DFT results

With PBEsol+D3(BJ), we obtain for C10H2F4O2Se (space group No. 2) an E_f of -0.33 eV atom⁻¹.

Calculations on SnSSe (space group No. 57) with PET-OMat-S+D3(BJ) (machine-learned potential) yield an E_f of -0.31 eV atom⁻¹.

Calculations on ordered Ga0.4In0.6N (space group No. 12) with SevenNet-l3i5 (machine-learned potential) yield a wavenumber of the lowest-lying optical phonon at the Brillouin zone centre (negative if imaginary) of -182.8 1/cm.

Calculations on orthorhombic cadmium diphosphide (-1% biaxial strain in the (100) plane) with MVS yield a conduction-band effective mass of 0.50 m₀.

Calculations on CaAg6Sn2 (space group P4/mmm) with WC yield a density of states N(E) averaged over approximately EF ± 0.2 eV of 0.246 states/eV per atom.

Calculations on C9H7N3OSe (space group No. 2) with PBEsol+D3 (remark: doubtful) yield a harmonic mean of the directional hole effective masses of 4.127 m₀.

With DFT-r2SCAN, we obtain for B2AsSb (space group No. 160) a GH of 107.0 GPa, an E_Hill of 246.6 GPa, a C11 of 267.7 GPa, a C12 of 46.81 GPa and a C13 of 35.29 GPa.

Measurements on ZrS (P4/nmm) find a volume of 19.88 Å³/atom (diffraction). Calculations on zirconium monosulfide (space group No. 129) with PET-MAD-S 1.6 (machine-learned potential) (remark: doubtful: it relaxed to a cell whose proportions differ from the given one's by over 8%) yield an atomic volume of 18.7 Å³/atom.

Calculations on HfPd7 (space group No. 225) (at 3 GPa) with optPBE-vdW yield a compression modulus of 183 GPa.

With rev-vdW-DF2, we obtain for As2S2Se (space group No. 160) (on the lattice of Sb2S2Se) (remark: doubtful: the gap is so narrow that the bands may be inverted) a harmonic mean of the directional hole effective masses of 0.865 m₀.

With DFT-r2SCAN, we obtain for MgBe7S5Se3 (space group P3m1) a density of 3.058 g/cc, a mean nearest-neighbour (NN) spacing of 2.155 Å, a lattice constant a of 3.585 Å, a cell parameter along the c axis of 23.64 Å and an average of the 4 shortest interatomic distances from the Mg site of 2.360 Å.

Calculations on Ag8Ge (space group I4/mmm) with DFT-r2SCAN yield a density of states N(E) averaged over approximately EF ± 0.2 eV of 0.234 states/eV per atom, a GH of 27.19 GPa, an E_Hill of 74.81 GPa, a C11 of 139.5 GPa, a C12 of 68.96 GPa and a C13 of 91.04 GPa.

In experiments on BiTe (Fm-3m), the volume is 33.85 Å³/atom (diffraction). Calculations on bismuth monotelluride (space group No. 225) with GFN1-xTB (tight binding) yield an atomic volume of 30.5 Å³/atom.

With LAK, we obtain for Cu7Cd (space group Fm-3m) a density of states N(E) averaged over approximately EF ± 0.2 eV of 0.297 states/eV per atom.

Calculations on BaCa2CdSi2O8 (space group No. 164) with WC (remark: doubtful: it includes the strain energy of another functional's geometry) yield an E_f of -2.69 eV atom⁻¹.

With WC, we obtain for SrRu2Ga2 (space group No. 139) a density of states N(E) averaged over approximately EF ± 0.2 eV of 1.075 states/eV per atom.

Calculations on PbHg3Te4 (space group No. 38) (Imm2 order) with DFT-HSE06 (remark: doubtful: a label or description may not fit the structure that was computed) yield a density of states N(E) averaged over approximately EF ± 0.4 eV of 0.167 states/eV per atom.

Calculations on SnCd4Se2Te3 (space group No. 160) (on the lattice of SnGe4Se2Te3) with DFT-HSE06 yield a calculated bandgap of 0.00 eV.

With DFT-HSE06, we obtain for Li2Ti7Nb6O30 (space group No. 143) a calculated bandgap of 3.94 eV.

Calculations on KVCl6 (space group No. 216) (+2% uniaxial strain along [111], other dimensions held) with RS-DDH yield a calculated minimum direct energy gap of 2.864 eV.

With DFT-r2SCAN, we obtain for titanium monoselenide (space group No. 62) (-2.4% biaxial strain in the (001) plane) a longest center-to-vertex distance in the Ti coordination polyhedron of 2.958 Å and an ε⊥ (normal to the (001) plane) of 2.120 %.

With DFT-r2SCAN, we obtain for Ge3Sn4C3 (space group No. 160) an atomic volume of 19.3 Å³/atom.

With DFT-r2SCAN, we obtain for NaLiVF6 (space group P312) a density of states N(E) averaged over approximately EF ± 0.2 eV of 0.855 states/eV per atom, a DOS spin polarization near EF of 100 % and a maximum local spin moment of 1.016 Bohr magnetons.

With DFT-HSE06, we obtain for CaGe2P2 (space group R-3m) (+0.8% biaxial strain in the (0001) plane) a density of states N(E) averaged over approximately EF ± 0.2 eV of 0.044 states/eV per atom.